| formula | space group | experimental value | functional | atomic volume [Å³/atom] |
|---|---|---|---|---|
| Sc2MoC2Cl | P-3m1, No. 164 | - | DFT-r2SCAN | 13.6 |
| CsSc7Ir6Pt2Al3Te2 | Pmmm | - | DFT-r2SCAN | 20.1 |
| Sr11CaGdBi11Cu12S36 | Pm, No. 6 | - | DFT-r2SCAN | 22.2 |
| YNi4Ge | Cccm, No. 66 | - | DFT-r2SCAN | 13.7 |
| ordered CdTe0.5Se0.5 | R3m, No. 160 | - | DFT-r2SCAN | 32.0 |
| Co21Si2C6 | Fm-3m, No. 225 | - | DFT-PBEsol | 9.0 |
| Hf5Ta2C6O2 | P-3m1, No. 164 | - | DFT-PBEsol | 12.5 |
| Na18PtV5Cl36 | P-1 | - | DFT-HSE06 | 27.8 |
| Han purple (BaCuSi2O6) | I4/mmm, No. 139 | BaCuSi2O6 (I41/acd): volume 14.07 Å³/atom (293 K, diffraction) | r2SCAN+U | 13.9 |
| NaLa2Sb2Se2I | P4/nmm, No. 129 | - | r2SCAN+rVV10 | 28.6 |
| CsHf4Ti2Si10Te2 | Amm2 | - | r2SCAN+rVV10 | 18.7 |
| PbTb2I2 | P-3m1 | - | r2SCAN+rVV10 | 35.6 |
| TiRu2O6 | Cmmm, No. 65 | - | DFT-r2SCAN | 10.5 |
| CsB4O6 | R-3c, No. 167 | - | DFT-r2SCAN | 13.1 |
| Rb2BrClF8 | Immm, No. 71 | - | DFT-r2SCAN | 17.1 |
| KY6O6 | I4/mmm | - | r2SCAN+rVV10 | 24.3 |
| GeSi2O6 | P32, No. 145 | - | DFT-r2SCAN | 12.9 |
| Na3Bi2O6 | C2, No. 5 | - | DFT-r2SCAN | 14.8 |
| Co3Mn4O14 | R3, No. 146 | - | r2SCAN+U+rVV10 | 10.2 |
| Rb6Mg5Br2Cl14 | I4mm, No. 107 | - | r2SCAN+rVV10 | 26.2 |
| Ag3V4O12 | C2/m, No. 12 | - | DFT-r2SCAN | 12.9 |
| tantalum oxide phosphate (TaO(PO4)) | P4/n, No. 85 | TaO(PO4) (P21/c): volume 14.08 Å³/atom (diffraction) | DFT-r2SCAN | 11.9 |
| Sn6As4OS | Pm, No. 6 | - | DFT-r2SCAN | 24.3 |
| Li3Ca3Pr3Mg17Zn3 | R3m | - | DFT-r2SCAN | 24.3 |
| VRu2Os3 | P-62m, No. 189 | - | DFT-r2SCAN | 13.7 |
| ordered W3Ge0.5Si0.5 | P4mm, No. 99 | - | DFT-r2SCAN | 15.2 |
| TaVO5 | Pnma, No. 62 | volume 16.19 Å³/atom (diffraction) | r2SCAN+rVV10 | 16.3 |
| Sr3LaTi4O12 | Im-3, No. 204 | - | DFT-r2SCAN | 12.0 |
| Sr8MgV3O16 | C2/m, No. 12 | - | r2SCAN+U | 13.3 |
| Li2Hg3Cd6GeTe4Se8 | P-4 | - | r2SCAN+rVV10 | 29.1 |
| LaPt2Ga4 | I4/mmm, No. 139 | - | r2SCAN+rVV10 | 20.4 |
| AgZrS2 | R-3m, No. 166 | - | DFT-r2SCAN | 19.5 |